{"formula": "PtSrAs", "sg": "No. 187", "xc": "HSEsol", "theoretical band gap [eV]": 0.00, "observed": "PtSrAs (P63/mmc): band gap 0 eV (a metal, no gap)"}
{"formula": "Sr3LaMgIn3", "sg": "R3m", "xc": "HSE06", "theoretical band gap [eV]": 0.00}